First-principles data

## CaMnN (P42/mmc)
DFT (r2SCAN) results
maximum magnetic moment on an individual atom: 3.02 μ_B
saturation magnetic polarisation Js: 0.00 T
absolute value of the spin polarization at EF: 0.0 %
lowest energy among non-FM spin configurations, referenced to FM: -253 meV per magnetic atom

## Fe3O4 (No. 12)
r2SCAN+U results
maximum magnetic moment on an individual atom: 3.92 μ_B
saturation magnetic polarisation Js: 0.77 T
lowest energy among non-FM spin configurations, referenced to FM: -96 meV per magnetic atom
measured: Fe3O4 (Fd-3m): ordered moment 3.7 μB (powder, for Fe, 298 K, B (octahedral) site, room temperature uncertain); Fe3O4 (inverse spinel, Fd-3m): saturation magnetisation 0.603 T (saturation)

## AlO2Rb (No. 227)
r2SCAN+rVV10 results
formation enthalpy: -2.8 eV/atom

## OsPTe (No. 14)
DFT (r2SCAN) results
theoretical density: 10.26 g cm⁻³
energy above the lowest-energy combination of other phases: 94 meV atom⁻¹
cohesion energy: 4.93 eV/atom

## Ba3In2O6 (No. 139)
hybrid DFT (HSE06) results
calculated energy gap: 2.1 eV
measured: band gap 2.8 eV (tetragonal, powder)

## VWCl6 (P-31m)
r2SCAN+U+rVV10 results
formation enthalpy: -1.2 eV/atom

## HLiO (No. 129)
r2SCAN+rVV10 results
theoretical density: 1.56 g cm⁻³
energy above the lowest-energy combination of other phases: -69 meV atom⁻¹
cohesion energy: 3.93 eV/atom
measured: density 1430 kg/m³, cohesive energy 266.48 kcal/mol (single crystal, atomization enthalpy at 298.15 K)

## Sr2FeInO5 (Ima2)
DFT (r2SCAN) results
theoretical density: 5.34 g cm⁻³
energy above the lowest-energy combination of other phases: 28 meV atom⁻¹
cohesion energy: 5.15 eV/atom

## AgKTe (No. 194)
r2SCAN with spin-orbit coupling results
VBM spin splitting (r2SCAN): 0.000 meV
Rashba spin-orbit coupling strength at the top of the valence band in r2SCAN: 0.00 eV Å
r2SCAN spin splitting at the conduction band minimum: 0.000 meV
αR (CBM, r2SCAN): 0.00 eV Å
valley splitting Δv of the valence band edge at the r²SCAN level: 0.000 meV

## Cl6CsP (No. 166)
DFT (r2SCAN) results
formation enthalpy: -1.1 eV/atom

## F6K2Si (No. 164)
DFT (r2SCAN) results
volume: 13 Å³ per atom
measured: F6K2Si (Fm-3m): volume 14.95 Å³/atom (298 K, diffraction)

## KCrSe2 (R-3m)
r2SCAN+rVV10 results
calculated energy gap: 1.2 eV

## CoF6Mo (No. 148)
r2SCAN+U results
energy difference ΔE = E(AFM) − E(FM) with both states in the same structure: -21.8 meV per magnetic atom
change in E_AFM − EFM per 1% volume expansion: 1.08 meV per magnetic atom
excess volume ΔV/V of the FM configuration over the antiparallel configuration: 1.48 %
moment magnitude with parallel spin alignment relative to that with antiparallel alignment: 1.01
unsigned change in the stabilisation energy of parallel over antiparallel spins under +1% volumetric strain: 1.08 meV per magnetic atom
magnitude of the volume change needed to make the two magnetic orders degenerate: 20.1 %

## Li2O4TiV (No. 91), no spin
r2SCAN+U results
volume: 9 Å³ per atom

## Ag4S4Zr (No. 121)
r2SCAN, on the structure from HSEsol, of the electrons alone, at long wavelengths results
n (r²SCAN): 2.525
optical birefringence from the r2SCAN functional: 0.079

## CuS3ScSr (No. 63)
DFT (r2SCAN) results
volume: 20 Å³ per atom